We ran r2SCAN+rVV10 on the (001) surface of ordered YMg$_{0.75}$Zn$_{0.25}$ (space group P4/mmm, No. 123) and found that its surface formation energy is 1.10 J m⁻².
We ran r2SCAN on Na3TcN3 (space group P21/c) and found that its ρ$_{calc}$ is 3.34 g/cc, its energy relative to the most stable decomposition products is -35 meV per atom and its cohesive energy is 3.80 eV/atom.
We ran DD-RSH-CAM with spin-orbit coupling on Ag$_{2}$BeGeS$_{4}$ (space group I$\bar{4}$, No. 82) and found that its calculated band-gap energy is 3.16 eV.
We ran r2SCAN+rVV10 on Tl$_{2}$CdTe$_{2}$ (space group P2$_{1}$/c, No. 14) and found that its ρ$_{calc}$ is 7.80 g/cc, its energy relative to the most stable decomposition products is 27 meV per atom and its cohesive energy is 2.59 eV/atom.
We ran HSE06 on Ca8ZrTi7O24 (space group I4/m) and found that its heat of formation is -3.26 eV/atom.
When a neutral vacancy on the Mo sublattice in V$_{3}$MoO$_{6}$ (space group R32, No. 155) (Mo-rich growth conditions) is calculated with r2SCAN, the defect formation enthalpy ΔH$_{f}$ is 0.88 eV.
We ran r2SCAN on Sc6GaSi2 (space group Immm) and found that its ρ$_{calc}$ is 3.56 g/cc, its energy relative to the most stable decomposition products is 36 meV per atom, its cohesive energy is 4.66 eV/atom and its DOS(E$_{F}$) is 0.59 per eV per atom.
When the (110) surface of Ta$_{5}$W$_{4}$ (space group I4/mmm, No. 139) (sites: 1) is calculated with RPA, on RPBE's structures, the H adsorption energy (RPA) is -1.02 eV.
When Ba$_{24}$CrSi$_{7}$O$_{40}$ (space group I$\bar{4}$m2, No. 119) is calculated with r2SCAN0 (remark: the magnetic order is undecided), the net spin moment is 0.03 μB per atom.
When In2TeS5 (space group P1) is calculated with r2SCAN, the ρ$_{calc}$ is 3.71 g/cc, the energy relative to the most stable decomposition products is 99 meV per atom and the cohesive energy is 3.11 eV/atom.
When ZrSn$_{2}$S$_{4}$ (space group Pbam, No. 55) is calculated with HSE06, the calculated direct band gap is 1.48 eV and the calculated band gap with SOC is 1.48 eV.
We ran r2SCAN on NaTlBaO3 (space group C2/c) and found that its V/N is 16.3 Å3/atom.
We ran HSE06 on Ag$_{3}$Ge$_{5}$P$_{6}$ (space group I$\bar{4}$3m, No. 217) and found that its calculated band-gap energy is 0.93 eV. In experiments on it, the band gap is 0.76 eV (single crystal, p-type).
We ran r2SCAN+rVV10 on CuNbO$_{3}$ (space group C2/m, No. 12) and found that its V/N is 13.3 Å3/atom. When CuNbO3 (C2/m) is measured, the volume is 13.54 Å³/atom (diffraction).
We ran HSE06 on AgZn$_{2}$AlSe$_{4}$ (space group I$\bar{4}$2m, No. 121) and found that its heat of formation is -0.81 eV/atom.
We ran r2SCAN+rVV10 on Bi$_{7}$MnSb$_{24}$Se$_{48}$ (space group Cm, No. 8) and found that its ρ$_{calc}$ is 6.04 g/cc, its energy relative to the most stable decomposition products is 33 meV per atom, its cohesive energy is 3.03 eV/atom and its DOS(E$_{F}$) is 0.15 per eV per atom.